Computed values

| Crystal | Space group | Case | Functional | Remark | Result | measured |
|---|---|---|---|---|---|---|
| orthorhombic Ru-Ir compound RuIr(001) surface | Pmma | thickness t = 14.1 Å | HSE | - | computed band gap 0.00 eV | - |
| monoclinic In₃Ga₄AlP₈ (indium gallium aluminum phosphide) | Pm | - | HSE06@PBE | - | computed largest energy gap near the Fermi level 1.795 eV; computed E_gap (HOMO-LUMO) 1.795 eV | - |
| monoclinic Pd-Zn compound Pd₅Zn₆ | C2/m | - | r²SCAN | - | unit-cell parameter a 7.225 Å; lattice parameter b 12.88 Å; c lattice constant 4.317 Å | - |
| CdZnSe2 | R3m | - | r²SCAN | - | volume per atom 25.7 Å^3/atom | - |
| tetragonal Co-Pt-Ni compound CoPt₂Ni(110) surface | P4/mmm | thickness t = 5.7 Å | MVS | - | electronic density of states near the Fermi level (within about 0.2 eV) 1.298 states/eV per atom; degree of spin polarisation around E_F -81.15 %; largest local spin magnetic moment μ_spin 2.310 Bohr magnetons | - |
| tetragonal ordered InP₀.₇₅As₀.₂₅ | P-4m2 | neutral missing As atom, 32-atom supercell, referenced to the pure elements | BEEF-vdW | doubtful: it includes the strain energy of another functional's geometry | energy of formation 2.00 eV | - |
| monoclinic Mg₇AgSi₄ (magnesium silver silicide) | Cm | middle pair | r²SCAN | - | electronic density of states near the Fermi level (within about 0.4 eV) 0.265 states/eV per atom | - |
| ScNbO4 | C2/c | (010) surface, 10.5 Å film | HSE | doubtful: the cells may differ in a second way, such as a distortion that only some of them made, so their differences needn't come from the stated change | computed lowest direct band-gap energy E_dir 5.018 eV | bulk ScNbO4 (monoclinic wolframite-type, P2/c): band gap = 4.8 eV (powder, UV-vis diffuse reflectance) |